Computed values

Q: What does r2SCAN+SOC give for AuAg2Sn2Sb (R-3m)?
A: The volume is 24 A^3/atom.

Q: What does HSE06+D3(BJ) give for 1T-HfSe2 (P-3m1) (at 1 GPa)?
A: The volume is 23 A^3/atom.

Q: What does revPBE0 give for trigonal Mg3Cd3S5Te (P3m1, No. 156)?
A: The volume is 26 A^3/atom.

Task: estimate the PBEsol result for monoclinic NiMg5O6 (C2/m, No. 12).
Answer: volume 9 A^3/atom

Q: What does r2SCAN+D3(BJ) give for monoclinic ScBrI2 (C2/m, No. 12)?
A: The volume is 35 A^3/atom.

Q: What does PET-MAD-S 1.6+D3(BJ) (machine-learned potential) give for tetragonal MgCs2H4 (I4/mmm, No. 139)?
A: The volume is 19 A^3/atom.
Experimentally, MgCs2H4 (Pnma) has a volume of 23.59 Å³/atom (diffraction).

Q: What does BEEF-vdW give for Heusler SnPd2Y?
A: The volume is 20 A^3/atom.
As measured, SnPd2Y (Fm-3m) has a volume of 18.81 Å³/atom (diffraction).

Q: What does r2SCAN+D3(BJ)-ATM+SOC give for tetragonal AuCu2La (P4/mmm, No. 123)?
A: The volume is 20 A^3/atom.